First-principles data

crystal; space group; case; functional; remark; result; measured
cubic MnKCl3; -; at 1 GPa; r2SCAN; -; net magnetic moment μ 0.0 μB per atom; -
MgBaAsH; P4/nmm, #129; -; PBEsol; -; E_form -0.8 eV atom⁻¹; -
Ti3VC2P2; P-3m1; -; PET-OMat-S (machine-learned potential); -; "Hill-averaged shear modulus GH 129.3 GPa; polycrystalline Young's modulus (Hill) 315.7 GPa; frequency of the highest optical mode at Γ in the computed cell 594.2 cm^-1; energy relative to the ordered P3m1 structure 0.131 meV per atom; Poisson's ratio (Voigt–Reuss–Hill average) 0.221; polycrystalline P-wave velocity 8.694 km s⁻¹"; -
Zr2La2S7; Fd-3m, #227; -; PBEsol; -; cell volume per atom 24 A^3/atom; -
hexagonal diamond Si; P63/mmc; -; optPBE-vdW; -; "median energy of optical transitions 3.818 eV; energy relative to the P43212 phase -175.9 meV per atom"; -
GaAlCo2Ir2Ca4; C2, #5; -; PBEsol; -; average distance from the Co site to its 3 nearest neighbors 2.445 Å; -
Cu2TiN2; P-3m1; -; HISS; -; average DOS within approximately ±0.2 eV of the Fermi level 0.101 states/eV per atom; -
CrN; I4/mmm; -; PBEsol; -; cell volume per atom 8 A^3/atom; CrN (Fm-3m): volume = 8.92 Å³/atom (diffraction)
Y2RuPt3Si4; P-4m2; -; r2SCAN; -; E_form -1.2 eV atom⁻¹; -
ReMoS4; -; free-standing 2D crystal, +4.5% biaxial strain in its plane; r²SCAN+SOC; -; workfunction 4.7 eV; -
CdAg2SiSe3Te; Cm, #8; at 0.5 GPa; r2SCAN; -; me* 0.11 m_0; -
VMn2; Fd-3m; -; MS2; -; average DOS within approximately ±0.2 eV of the Fermi level 1.289 states/eV per atom; -
Al5RhNi4; P4/mmm, #123; -; PET-OMat-S (machine-learned potential); -; "C44 115.7 GPa; Poisson's ratio (Voigt–Reuss–Hill average) 0.295; polycrystalline P-wave velocity 6.481 km s⁻¹; isotropic aggregate VS 3.492 km s⁻¹; ΘD (elastic) 502.2 K"; -
PdS6Br2; P-1, #2; +0.5% uniaxial strain along [001]; r²SCAN+rVV10; -; me* 1.23 m_0; -
Ga2MnNiZn4; P4/mmm, #123; -; r2SCAN; not the ground state; cell volume per atom 14 A^3/atom; -
InCs2H5; P4/mmm, #123; -; PET-OMAD-S (machine-learned potential); without LO-TO splitting; ω_max(Γ) 1331 cm^-1; -
ZnLaGeI; R-3m, #166; +3.6% biaxial strain in the (0001) plane, other dimensions held; HSE06+D3; -; "nearest-neighbor distance averaged over all atoms 2.907 Å; smallest first-neighbour distance of zinc 2.636 Å; longest Zn bond length in the first coordination shell 2.689 Å"; -
B2 ZnLu; -; -1.6% biaxial strain in the (001) plane; PBEsol; -; cell volume per atom 20 A^3/atom; unstrained ZnLu (Pm-3m): volume = 21.27 Å³/atom (diffraction)
Cd2Zn2S2SeTe; Aem2, #39; -; r2SCAN; -; cell volume per atom 25 A^3/atom; -
AlAuHf2; I4/mmm, #139; -; vdW-DF3-opt1; -; "average DOS within approximately ±0.2 eV of the Fermi level 0.883 states/eV per atom; average Fermi velocity 4.284 10⁵ m/s"; -
CrRhPd6; P4/mmm; -1% biaxial strain in the (110) plane; r²SCAN+rVV10; doubtful; "average DOS within approximately ±0.4 eV of the Fermi level 1.334 states/eV per atom; largest local spin magnetic moment μ_spin 3.411 Bohr magnetons"; -
Ba7Sb3N2; I4/mmm; at 4.5 GPa; r2SCAN; -; (V − V0)/V0 -9.328 %; -
Cd2Hg2Te3S; P1; -2% uniaxial strain along [001]; mBEEF; -; "strain energy 1.135 meV per atom; tension-positive uniaxial stress -0.506 GPa"; -
CaMg2P2; I4/mmm; -; MACE-MPA-0 (machine-learned potential); -; E_form -0.7 eV atom⁻¹; -